First-principles data

According to MACE-MPA-0 (machine-learned potential), GeSi7 (Pmm2) (+3% uniaxial strain along [001]) has a strain energy of 5.057 meV per atom and an applied uniaxial stress (σ > 0 for tension) of 2.721 GPa.

At the LDA level, MgLaGa2 (P4/mmm) shows a density of states N(E) averaged over approximately EF ± 0.2 eV of 0.490 states/eV per atom.

At the PBEsol level, 9R-barium ruthenate (remark: without LO-TO splitting) shows an ω_max(Γ) of 671 cm-1. When it is measured, the highest zone-centre phonon is 625 cm⁻¹ (9-layer polytype, single crystal, 300 K, Raman scattering).

According to r2SCAN, rhombohedral Ca3La2 intermetallic (#166) (pressure: 2 GPa) has a density of states N(E) averaged over approximately EF ± 0.2 eV of 1.207 states/eV per atom.